Calculations on orthorhombic Ge2N2O in Cmc21, No. 36 (ε_[010] = +1%, uniaxial) with PBE yield a calculated direct band gap of 2.858 eV.
With PBE0, we obtain for cubic sodium monoxide (Na2O) in Pn-3m, No. 224 (with the lattice vectors of Ag2O) a calculated direct band gap of 2.760 eV.
When unstrained SnO2 (tetragonal, P42/mnm) is measured, the band gap is 3.6 eV. With GW (G0W0@PBE), we obtain for tetragonal tin(IV) oxide (SnO2) in P42/nmc, No. 137 (with the lattice vectors of ZrO2) a calculated direct band gap of 2.030 eV.
Experiment gives GaAlO3 (alloy, R-3c) a band gap of 6.45 eV (film, XPS energy-loss onset). With PBE0@PBE, we obtain for monoclinic gallium aluminum oxide (GaAlO3) in Cm, No. 8 ((001) in-plane biaxial strain of +1.5%, no out-of-plane cell relaxation) a calculated direct band gap of 5.581 eV.
Calculations on orthorhombic Al3As2P in Imm2, No. 44 (ε_[010] = +2%, uniaxial) with PBEsol+SOC yield a calculated direct band gap of 1.385 eV.
Calculations on monoclinic ordered LiTa0.5Nb0.5O3 in C2, No. 5 (under uniaxial strain of +3% in the [001] direction, other dimensions fixed) with PBE0@PBE yield a calculated direct band gap of 6.704 eV.
With LDA, we obtain for cubic AlLaO6PbTi in F-43m, No. 216 a calculated direct band gap of 2.689 eV.
As measured, HfO2 (monoclinic, P21/c) has a smallest direct gap of 5.61 eV (powder, 300 K, diffuse reflectance). Calculations on cubic HfO2 in Fm-3m with GW (G0W0@LDA) yield a calculated direct band gap of 5.609 eV.
Calculations on Li2TaVO6 in C2/m with PBE yield a calculated direct band gap of 1.733 eV.
Calculations on Cu2GaAlO4 in P-3m1 (+1% biaxial strain in the (0001) plane) with PBEsol yield a calculated direct band gap of 2.069 eV.
With HSE06@PBE, we obtain for orthorhombic Cd2MgSTe2 in Imm2, No. 44 (+3% biaxial strain parallel to (100)) a calculated direct band gap of 1.204 eV.
In experiments on AlN (P63mc), the band gap is 6.2 eV (wurtzite, 300 K, direct). Calculations on w-aluminium nitride with GW (G0W0@PBEsol) yield a calculated direct band gap of 5.768 eV.
With HSE06@PBE, we obtain for monoclinic beryllium mercury zinc telluride (BeHgZn2Te4) in Pm, No. 6 a calculated direct band gap of 1.703 eV.
With HSE06@PBE, we obtain for orthorhombic lanthanum lutetium aluminum oxide (La2LuAl3O9) in Cmmm, No. 65 (external pressure of 5 GPa) a calculated direct band gap of 5.368 eV.
Calculations on calcite-type aluminium orthoborate (-1.5% biaxial strain parallel to (0001)) with PBEsol yield a calculated direct band gap of 5.904 eV.
Calculations on O1-nickel(IV) oxide in P-3m1, No. 164 with GW (G0W0@PBE) yield a calculated direct band gap of 1.762 eV.